Task: estimate the r2SCAN result for phenakite-type BeF₄Li₂.
Answer: volume 11 Å³ per atom
Measurements on it find a volume of 10.82 Å³/atom (diffraction).

Q: What does revTPSS give for α-BiO₄Ta?
A: The lattice constant a is 5.671 angstrom, the b is 11.785 angstrom and the unit-cell parameter c is 4.992 angstrom.
As measured, it has a = 5.638, b = 11.773, c = 4.961 Å (diffraction, on the paper's own axes).

Task: estimate the SCAN result for N₂OSi₂ (Cmc2₁).
Answer: lattice constant a 8.867 angstrom, b 5.489 angstrom and unit-cell parameter c 4.846 angstrom
As measured, it has a = 8.872, b = 5.492, c = 4.849 Å (diffraction, on the paper's own axes).

Task: estimate the r2SCAN result for monoclinic HfO₂ (P2₁/c).
Answer: lattice constant a 5.114 angstrom, b 5.181 angstrom, unit-cell parameter c 5.296 angstrom and crystallographic angle β 99.49 deg
In experiments on it, a = 5.117, b = 5.175, c = 5.291 Å (on the paper's own axes).

Task: estimate the vdW-DF-cx result for farringtonite Mg₃O₈P₂.
Answer: volume 12 Å³ per atom
Experiment gives it a volume of 12.24 Å³/atom (296 K, diffraction).

Task: estimate the optB86b-vdW result for antifluorite BBe₂ (Fm3̄m).
Answer: volume 8 Å³ per atom
Experiment gives BBe2 (Fm-3m) a volume of 8.49 Å³/atom (diffraction).

Q: What does PBE+D3 give for F₆Rb₂Zr (P3̄m1) (remark: without LO-TO splitting)?
A: The ω_max(Γ) is 560 cm-1.

Q: What does PBE give for spinel CdIn₂S₄?
A: The volume is 24 Å³ per atom.
In experiments on it, the volume is 22.48 Å³/atom (diffraction).

Task: estimate the revPBE result for Na (Im3̄m).
Answer: volume 39 Å³ per atom
In experiments on it, the volume is 37.98 Å³/atom (78 K, diffraction).

Q: What does PBE0 give for scheelite O₄SrW?
A: The volume is 15 Å³ per atom.

Q: What does HSEsol give for andradite (Ca₃Fe₂O₁₂Si₃)?
A: The lattice constant a is 11.969 angstrom.
Experiment gives Ca3Fe2O12Si3 (Ia-3d) a = 12.048 Å (garnet, 298 K, X-ray diffraction).

Q: What does vdW-DF-cx give for scheelite-type BaO₄W (I4₁/a)?
A: The lattice constant a is 5.615 angstrom and the unit-cell parameter c is 12.618 angstrom.
In experiments on BaO4W (I41/a), a = 5.612, c = 12.706 Å (scheelite).

Task: estimate the rev-vdW-DF2 result for Heusler Ni₂SnV.
Answer: E_f -0.1 eV per atom

Q: What does revPBE give for GaSb?
A: The volume is 31 Å³ per atom.

Q: What does r2SCAN+rVV10 give for sulvanite Cu₃S₄V (P4̄3m) (remark: the highest polar mode's)?
A: The TO phonon frequency at Γ is 451 cm-1.

Task: estimate the r2SCANh result for orthorhombic IrSi.
Answer: magnetization M 0.0 μ_B/atom

Task: estimate the PBE+D3 result for P₁₂PrRu₄ (Im3̄).
Answer: E_f -0.8 eV per atom

Task: estimate the LDA result for cubic double perovskite Ba₂MgO₆W (remark: the highest of several).
Answer: zone-centre longitudinal optic mode frequency 722 cm-1

Task: estimate the HSE06+D3 result for BrCsI₂Pb (Pnma).
Answer: calculated band-gap energy 2.4 eV

Q: What does SCAN give for C40 VSi2 (P6422)?
A: The E_f is -0.4 eV per atom.
In experiments on VSi2 (P6422), the formation enthalpy is -122.2 kJ/mol (hexagonal, 298 K).

Q: What does rVV10 give for tetragonal Si₂W (I4/mmm)?
A: The isotropic modulus of rigidity is 186 GPa, the effective isotropic Young modulus Y is 430 GPa, the isotropic transverse contraction ratio is 0.159, the second-order elastic constant C11 is 406 GPa, the second-order elastic constant C12 is 110 GPa and the second-order elastic constant C13 is 87.7 GPa.
In the lab, Si2W (I4/mmm) shows a shear modulus of 204 GPa, a Young's modulus of 438 GPa (tetragonal), a Poisson's ratio of 0.14, a C11 of 442.8 GPa, a C12 of 121.7 GPa and a C13 of 81 GPa.

Q: What does HSE06+D3 give for HgTe (F4̄3m)?
A: The calculated band-gap energy is 0.0 eV.
In experiments on HgTe (F-43m), the band gap is 0.0 eV (zincblende, 298 K, zero-gap, direct).

Task: estimate the LAK result for scacchite (Cl₂Mn) (R3̄m).
Answer: m_spin(Mn) 4.50 μ_B

Task: estimate the PBE+D3 result for Si₂Zr (Cmcm).
Answer: volume 16 Å³ per atom
Experiment gives it a volume of 16.79 Å³/atom (diffraction).

Q: What does vdW-DF2 give for lawrencite (Cl₂Fe) (R3̄m) (remark: in its own antiferromagnetic order)?
A: The magnetization M is 0.0 μ_B/atom.
When Cl2Fe (R-3m) is measured, the saturation moment per atom is 1.467 μB (single crystal, in a saturating field, 4.2 K, saturation magnetisation above the metamagnetic transition).

Task: estimate the SCAN result for Be4B (P4/nmm).
Answer: volume 8 Å³ per atom
In experiments on it, the volume is 8.00 Å³/atom (diffraction).

Task: estimate the rev-vdW-DF2 result for CdCeCsSe₃ (Cmcm).
Answer: m_spin(Ce) 0.99 μ_B

Q: What does r2SCAN+D4 give for perovskite O₃TiY (Pnma)?
A: The bulk modulus is 197 GPa.
Experimentally, O3TiY (Pnma) has a bulk modulus of 163 GPa (orthorhombic perovskite (GdFeO3 type), 295 K, synchrotron powder XRD in diamond-anvil cell).

Q: What does PBE0 give for orthorhombic Al₂O₁₂W₃ (remark: without LO-TO splitting)?
A: The ω_max(Γ) is 1081 cm-1.

Task: estimate the PBE result for beta-Ge₃N₄ (P6₃/m).
Answer: E_f 0.0 eV per atom
Experiment gives Ge3N4 (phase not stated) a formation enthalpy of -63 kJ/mol.

Task: estimate the HSE06+D3 result for KAg2PS4 (I-42m).
Answer: calculated minimum direct band gap 2.63 eV

Task: estimate the HSE06+D3 result for B₄Li₂O₇ (I4₁cd).
Answer: bulk modulus 44 GPa